SnO₂ (tin dioxide) (P3₁21) by SevenNet-0 (machine-learned potential) -> average volume per atom 17.7 Å³/atom; vs experiment: SnO2 (P42/mnm): volume 11.91 Å³/atom (diffraction)
beta-nickel monoaluminide, sheared by +1.5% between the [110] and [001] axes by r²SCAN -> DOS within ~0.2 eV of EF 0.400 states/eV per atom, Fermi-surface average of vF 7.541 10⁵ m/s, E(ε) − E(0) 1.064 meV atom⁻¹, stress in shear 1.954 GPa
ordered Sr₀.₅Ca₀.₅Pt₅ (P6/mmm), lattice parameters set to BaSrPt₁₀ values by r²SCAN -> DOS within ~0.4 eV of EF 0.682 states/eV per atom
Ag₃GdSi₂ (P6/mmm) by MACE-MPA-0 (machine-learned potential) -> average volume per atom 19.4 Å³/atom
spinel zinc ferrite (Fd3̄m), ferromagnetic order by PBE+U (remark: doubtful) -> total magnetic moment per atom 1.43 μB/atom
W2SSe3 (P2/m) by optB88-vdW -> calculated minimum direct band gap 1.280 eV
Ge₃C (P6̄m2) by LDA (remark: without LO-TO splitting) -> top zone-centre optical mode 849 cm-1
MgGe₂HfO₅ (P3m1) by r2SCAN+rVV10 (remark: doubtful) -> unit-cell parameter c 15.35 angstrom